Q: What does PBEsol give for Tl3AsS3 (space group R3m) ((11-20) biaxial strain, ε = -1%)?
A: The average electron effective mass is 0.30 mₑ.

Q: What does LAK give for InScLa2O6 (space group Fm-3m)?
A: The mean atomic volume is 14.2 A^3/atom.

Task: estimate the PBEsol result for indium(I) iodide (InI) (space group Cmcm) (under uniaxial strain of -0.8% in the [010] direction) (remark: doubtful).
Answer: directionally averaged hole effective mass (harmonic mean) 0.187 mₑ

Task: estimate the PET-MAD-S 1.6+D3(BJ) (machine-learned potential) result for cinnabar (HgS) (space group P3221) (-2.25% biaxial strain in the (10-10) plane) (remark: without LO-TO splitting).
Answer: highest phonon wavenumber at q = 0 (without LO–TO splitting) 340 cm-1
As measured, unstrained HgS (P3121) has a highest zone-centre phonon of 342 cm⁻¹ (Raman and infrared spectroscopy).

Task: estimate the mBJ result for NaAsSeTe (space group P3m1).
Answer: average electron effective mass 0.29 mₑ

Q: What does PBEsol give for MnLiSeTe (space group Cm) (under uniaxial strain of -1.5% in the [100] direction)?
A: The a is 7.648 angstrom, the unit-cell parameter b is 3.319 angstrom, the cell parameter along the c axis is 8.149 angstrom, the theoretical density is 4.649 g/cc, the average nearest-neighbour interatomic distance is 2.503 angstrom and the smallest first-neighbour distance of selenium is 2.433 angstrom.

Task: estimate the PET-OMAD-S (machine-learned potential) result for CaScNH2 (space group P-6m2) (remark: doubtful: it includes the strain energy of another functional's geometry).
Answer: formation energy -0.56 eV atom⁻¹

Q: What does PBE give for CdMnO2 (space group P4/mmm) (remark: not the ground state)?
A: The average DOS within approximately ±0.2 eV of the Fermi level is 0.106 states/eV per atom, the spin polarisation of the electronic states near the Fermi level is 85.75 % and the maximum spin magnetic moment on a single atom is 4.489 μ_B.

Q: What does PBE give for α-NaVO3 (space group C2/c) (+1% biaxial strain in the (001) plane) (remark: doubtful)?
A: The directionally averaged hole effective mass (harmonic mean) is 6.223 mₑ.

Q: What does PBE+D3(BJ) give for TaBiSe4 (space group P-6m2) ((0001) biaxial strain, ε = +1.5%)?
A: The out-of-plane strain ε⊥ for the (0001) orientation is -1.172 %.

Task: estimate the LDA result for MoPt2-type Pt2V ((100) biaxial strain, ε = +2.4%).
Answer: computed bandgap 0.00 eV

Q: What does LAK give for NbHfSr2O6 (space group P4/mmm)?
A: The average DOS within approximately ±0.2 eV of the Fermi level is 0.244 states/eV per atom.

Task: estimate the PBE result for Ga2MnHf (space group Cmmm) (lattice parameters set to TiMnGa2 values).
Answer: net spin moment 0.51 μB/atom

Q: What does PET-OMat-S (machine-learned potential) give for t-zirconia (under uniaxial strain of +1% in the [110] direction)?
A: The mean atomic volume is 11.6 A^3/atom.
In the lab, unstrained ZrO2 (P42/nmc) shows a volume of 11.16 Å³/atom (diffraction).

Task: estimate the PBE+D2 result for SbInNi2O6 (space group R3).
Answer: computed bandgap 0.15 eV

Task: estimate the PBE+D3(BJ) result for ReMoS2Se2 (space group P-6m2) (under uniaxial strain of +1% in the [1-100] direction).
Answer: average lateral strain -0.220 %